First-principles data

gray As (R-3m), Sn substituting for As, 1 in 32 by PBE+D3(BJ) → calculated widest gap near the Fermi level 0.215 eV, calculated gap between filled and empty levels 0.000 eV [experiment: undoped As (grey amorphous): band gap 1.2 eV (300 K)]
Ta2O5 (No. 65) by PBE0@PBE → calculated widest gap near the Fermi level 4.645 eV, calculated gap between filled and empty levels 4.645 eV [experiment: Ta2O5 (phase not stated): band gap 3.9 eV]
MgZn3O4 (No. 166), N_O (next to 6 Zn), 1 in 16 by HSEsol (remark: doubtful) → calculated widest gap near the Fermi level 1.726 eV, net spin moment of the cell 1 μB, largest spin moment on one atom 0.530 μB [experiment: MgZn3O4 (alloy, P63mc): band gap 3.83 eV (film, optical absorption)]
Na4SeSO8 (F222), N substituting for O (4-fold site), 1 in 16 by HSE06@PBE (remark: doubtful) → calculated widest gap near the Fermi level 2.716 eV
Pb2TiSnO6 (No. 107), V_O^0 (site 2 of 3), 30-atom cell by DFT-PBEsol → calculated widest gap near the Fermi level 1.748 eV, calculated gap between filled and empty levels 1.748 eV
WMoSe4 (No. 164), Se_Mo^0, 36-atom cell by GFN1-xTB (tight binding) → calculated widest gap near the Fermi level 0.215 eV, calculated gap between filled and empty levels 0.000 eV [experiment: Mo0.5W0.5Se2 (monolayer, P63/mmc): optical gap 1.63 eV (monolayer, 12 K, photoluminescence)]
willemite-II Si3N4 (I-43d), Bi substituting for Si, 1 in 12 by PBE+D3(BJ) → calculated widest gap near the Fermi level 1.732 eV, calculated gap between filled and empty levels 0.000 eV [experiment: undoped Si3N4 (amorphous): band gap 5.0 eV (stoichiometric)]
LiGe2N3 (No. 36) by DFT-r2SCAN → calculated widest gap near the Fermi level 3.482 eV, calculated gap between filled and empty levels 3.482 eV [experiment: band gap 4.16 eV]
Ge3Si5 (No. 6), C_Ge (site 2 of 3), 1 in 12 by HSE06@PBE → calculated widest gap near the Fermi level 0.793 eV, calculated gap between filled and empty levels 0.793 eV
Hf2ZrS3Se3, neutral S vacancy (next to 1 Hf and 2 Zr) in a sheet, 27-atom cell by WC → calculated widest gap near the Fermi level 1.027 eV, calculated gap between filled and empty levels 0.000 eV
Mo2S3Se, two-dimensional crystal by DFT-HSE06 → calculated widest gap near the Fermi level 2.046 eV, calculated gap between filled and empty levels 2.046 eV
CdZnSSe (No. 160), V_Cd^0, 28-atom cell by DFT-PBEsol (remark: doubtful: the moment doesn't fit the electron count, so bands are partly filled on this k-mesh) → calculated widest gap near the Fermi level 1.229 eV, calculated gap between filled and empty levels 0.000 eV [experiment: Cd0.5Zn0.5S0.5Se0.5 (wurtzite, P63mc): band gap 2.45 eV (film, 300 K, optical transmission)]
LiSnCl3 (No. 161), Li_i^0, 30-atom cell by DFT-PBE (remark: doubtful) → calculated widest gap near the Fermi level 1.620 eV, calculated gap between filled and empty levels 0.365 eV
WMoS4 (No. 187), V_S^0 (next to 3 Mo), under -3% of biaxial strain in the (0001) plane, 24-atom cell by PBE+D3(BJ) → calculated widest gap near the Fermi level 0.397 eV, calculated gap between filled and empty levels 0.397 eV [experiment: undoped WMoS4 (alloy, P63/mmc): band gap 1.4 eV (photoluminescence at ambient conditions)]
Al3B5N8 (Cm) by DFT-HSE06 → calculated widest gap near the Fermi level 4.431 eV, calculated gap between filled and empty levels 4.431 eV
Pb5S4Se (No. 71) by DFT-r2SCAN → calculated widest gap near the Fermi level 0.682 eV, calculated gap between filled and empty levels 0.682 eV